tetragonal BaFeO<sub>2</sub>H (P4/mmm, #123), ++− spin pattern; r²SCAN (remark: doubtful); energy relative to the parallel start -162.3 meV per Fe atom
monoclinic Ba<sub>3</sub>Pd<sub>2</sub>P<sub>4</sub> (C2/m, #12); PET-OMat-S (machine-learned potential); volume 24.4 Å³ per atom
trigonal Pt<sub>2</sub>PdMn<sub>3</sub> (P3m1, #156), non-spin-polarized; rev-vdW-DF2; calculated band gap 0.00 eV
tetragonal K<sub>4</sub>Cd<sub>4</sub>As<sub>2</sub>BiSb (I4mm, #107); PBEsol; formation energy -0.37 eV per atom
orthorhombic Pb<sub>2</sub>Si<sub>2</sub>CGe<sub>3</sub> (Cmm2, #35); r²SCAN; lattice constant a 7.050 Å; lattice constant b 8.210 Å; lattice constant c 6.324 Å; density 6.356 g/cm³; mean distance to the nearest neighbour 2.225 Å
tetragonal Ru<sub>4</sub>IrPdGe<sub>2</sub> (P-4m2, #115); HSE06; volume 13.7 Å³ per atom
GeBiTe3 (P-31m); mTASK; hole mass (harmonic mean over directions) 0.457 m_e
tetragonal ordered Mg<sub>0.5</sub>Cd<sub>0.5</sub>S (P-4m2, #115), lattice parameters set to MgCdSe<sub>2</sub> values; HSE06; calculated smallest direct gap 2.645 eV; shear modulus (Hill average) 21.05 GPa; Young's modulus (Hill average) 51.51 GPa; elastic constant C11 63.73 GPa; elastic constant C12 8.45 GPa; elastic constant C13 21.68 GPa
TiS2 (C2/m); rev-vdW-DF2; lattice constant a 5.865 Å; lattice constant b 3.385 Å; lattice constant c 11.73 Å; density 3.240 g/cm³; mean distance to the nearest neighbour 2.419 Å; β of the conventional cell 99.73 ° [lab value: TiS2 (P-3m1): density = 3.28 g/cm³]
TaCo (Pm-3m), -3% biaxial strain in the (001) plane; HSE06 (remark: not the ground state); density of states within about 0.2 eV of the Fermi level 0.220 states/eV per atom; spin polarisation near the Fermi level 26.68 %; largest spin moment on one atom 1.846 μB
monoclinic CaGa<sub>4</sub>O<sub>7</sub> (C2/c, #15); r²SCAN; volume 13.7 Å³ per atom [lab value: volume = 13.36 Å³/atom (diffraction)]
HfZrTaS6 (P3m1), at 2 GPa; r2SCAN+D3(BJ); volume 20.4 Å³ per atom
orthorhombic Pd<sub>3</sub>Pt<sub>9</sub>Al<sub>4</sub> (Amm2, #38); LDA (remark: doubtful: it includes the strain energy of another functional's geometry); formation energy -0.71 eV per atom
orthorhombic Sn<sub>2</sub>Si<sub>4</sub>C<sub>3</sub>Ge<sub>3</sub> (Pmm2, #25), -1% biaxial strain parallel to (010); MACE-MPA-0 (machine-learned potential); volume 17.4 Å³ per atom
rhombohedral In<sub>5</sub>Al<sub>2</sub>N<sub>3</sub>Sb<sub>4</sub> (R3m, #160); HSE06; calculated band gap 0.00 eV
trigonal SrAl<sub>2</sub>SnO<sub>6</sub> (P-3m1, #164); r2SCAN+D3(BJ); calculated band gap 1.74 eV